Computed values

formula  space group  system  functional  volume [Å³/atom]  observed
Au1 Co1 Se4  P2$_{1}$/c, monoclinic  biaxial ε$_{∥}$ = +1%, (001) plane  PET-MAD-S 1.6 (machine-learned potential)  19.8  -
cubic perovskite BaMoO$_{3}$  Pm$\bar{3}$m, cubic  -  SevenNet-0 (machine-learned potential)  14.3  -
Al10 Ta1 W1  P312, trigonal  under uniaxial strain of -1.2% in the [11$\bar{2}$0] direction  DFT (PBE)  15.8  -
S2 Se3 Sn6 Te1  Cm, monoclinic  -  DFT (PBEsol)  27.9  -
In3AlGa2P6  P31m  -  GFN1-xTB (tight binding)  24.0  -
Sn3Ge3N8  R3  -  DFT (PBE)  13.5  -
Ba1 Ga1 Ge1 H1  P3m1, trigonal  biaxial ε$_{∥}$ = +1.5%, (11$\bar{2}$0) plane  r2SCAN meta-GGA  21.9  -
elpasolite Cs2NaSbCl6  -  -  DFT (PBEsol)  30.8  -
Ru3 Si1  Fm$\bar{3}$m, cubic  -  DFT (PBEsol)  13.3  -
Ru (elemental ruthenium)  -  -  DFT (PBEsol)  13.3  volume 13.55 Å³/atom (diffraction)
Ag3 Sn2 Zn3  Pm, monoclinic  -  r2SCAN meta-GGA  18.9  -
Co7 Cu1  P4/mmm, tetragonal  -  MEAM (force field)  11.2  -